First-principles data

We ran SevenNet-0 (machine-learned potential) on Sn₂Ba (P3̄m1) and found that its lowest optical phonon at the zone centre (negative if imaginary) is 57.61 cm⁻¹. We ran TASK on HfZr4Se10 (P-3m1) and found that its computed smallest direct gap is 1.786 eV. We ran HISS on GaScO₂Se (P4mm) and found that its computed band gap is 2.70 eV. Measurements on unstrained VB (Cmcm) find a volume of 9.43 Å³/atom (diffraction). When CrB-type VB (Cmcm) (+2.4% biaxial strain in the (100) plane) is calculated with r²SCAN+D3(BJ), the volume is 9.1 Å³/atom. We ran hybrid DFT (HSE06) on RuNiNb₄ (P2/m) and found that its density of states within about 0.4 eV of the Fermi level is 0.721 states/eV per atom. When ZnAgRuV (F4̄3m) (on the lattice of VRuRhZn) is calculated with HSEsol, the density of states within about 0.2 eV of the Fermi level is 0.226 states/eV per atom, the spin polarisation near the Fermi level is -2.60 % and the largest spin moment on one atom is 1.700 μB. When Mg₂BaO₃ (Immm) (+1.6% biaxial strain in the (100) plane, other dimensions held) is calculated with PBE0, the computed band gap is 5.43 eV. In the lab, unstrained MgAgSb (I-4c2) shows a band gap of 0.16 eV (estimate from experiment). When β-magnesium silver antimonide (P4/nmm) (+0.75% biaxial strain in the (100) plane) is calculated with optB88-vdW, the computed band gap is 0.00 eV. We ran hybrid DFT (HSE06) on antiperovskite SnCa₃O (+0.75% biaxial strain in the (110) plane) and found that its lowest optical phonon at the zone centre (negative if imaginary) is 108.8 cm⁻¹. When SnPt₂Rh (P4/mmm) (+2.4% uniaxial strain along [110]) is calculated with PET-OMat-S (machine-learned potential) (remark: without LO-TO splitting), the top optical phonon is 182 cm-1. When HfSi₃C₄ (P4̄m2) is calculated with M08-SO, the computed band gap is 3.97 eV. We ran MACE-MPA-0 (machine-learned potential) on Al₂Mo₃Ti₃ (Pmm2) and found that its bulk modulus is 175 GPa. When PbSb₂SnO₆ (R3) is calculated with hybrid DFT (HSE06), the elastic constant C13 is 24.30 GPa, the elastic constant C33 is 52.01 GPa, the elastic constant C44 is 6.96 GPa, the Poisson's ratio (Hill average) is 0.363, the longitudinal speed of sound in a polycrystal is 3.469 km/s and the transverse speed of sound in a polycrystal is 1.608 km/s. When V2AlC MAX phase (P63/mmc) (-2% uniaxial strain along [11-20]) is calculated with DFT (r2SCAN), the density of states within about 0.2 eV of the Fermi level is 0.530 states/eV per atom, the energy relative to the unstrained cell is 4.885 meV/atom and the uniaxial stress, positive in tension is -6.558 GPa. When ordered In₀.₅Al₀.₅N (Pmm2) is calculated with DFT (r2SCAN), the density is 5.507 g/cm³, the mean distance to the nearest neighbour is 1.992 Å, the lattice constant a is 3.299 Å, the lattice constant b is 3.299 Å, the lattice constant c is 14.11 Å and the mean distance from the N site to its 4 nearest neighbours is 2.032 Å. When sodium bismuth titanate (NaBiTi₂O₆) (P4mm) is calculated with SevenNet-0 (machine-learned potential), the volume is 13.5 Å³/atom.